DFT results

DFT-r2SCAN run on ZrPtIn (space group F-43m) finished: net magnetization = 0.32 μB/atom
PBE0 run on Li10BaLa4Al4SiO20 (space group Cm) finished: net magnetization = 0.00 μB/atom
DFT-r2SCAN run on Co2NbAl (space group P63/mmc) finished: net magnetization = 0.00 μB/atom; vs expt.: Co2NbAl (Fm-3m): saturation moment per atom = 0.3375 μB
DFT-r2SCAN run on GdAl23ZrSi5O48 (space group Pm) (remark: the magnetic order is undecided) finished: net magnetization = 0.09 μB/atom